DFT results

The (100) surface of SnSiO4 (P-421m) (8.9 Å film) was studied in HSE06@PBE, where its calculated E_g^dir equals 3.722 eV.
chalcopyrite AlCuSe2 was studied in LDA, where its calculated E_g^dir equals 0.878 eV. In experiments on AlCuSe2 (I-42d), the band gap is 2.7 eV.
A (11-20) slab of trigonal ordered Ga0.5In0.5As0.5Sb0.5 (P3m1) (thickness t = 8.6 Å) was studied in r2SCAN, where its calculated E_g^dir equals 1.421 eV.
A (11-20) slab of trigonal Al2NP (P3m1) (thickness t = 7.0 Å) was studied in PBEsol, where its calculated E_g^dir equals 1.467 eV.
Within rev-vdW-DF2, rhombohedral GeSb2S2Te2 (R3m) is found to have a calculated E_g^dir of 0.546 eV.
orthorhombic ordered Zr0.5Ti0.5O2 (Pmma) was studied in PBEsol, where its calculated E_g^dir equals 2.218 eV. Measurements on Zr0.5Ti0.5O2 (alloy, Pbcn) find a band gap of 3.65 eV (diffuse reflectance at room temperature).
tetragonal indium gallium arsenide (In2GaAs3) (I-4m2) was studied in HSE03, where its calculated E_g^dir equals 0.436 eV.
Within PBEsol, a (11-20) slab of trigonal GaBP2 (P3m1) (thickness t = 5.2 Å) (remark: doubtful: the gap is so narrow that the bands may be crossed or inverted) is found to have a calculated E_g^dir of 0.351 eV.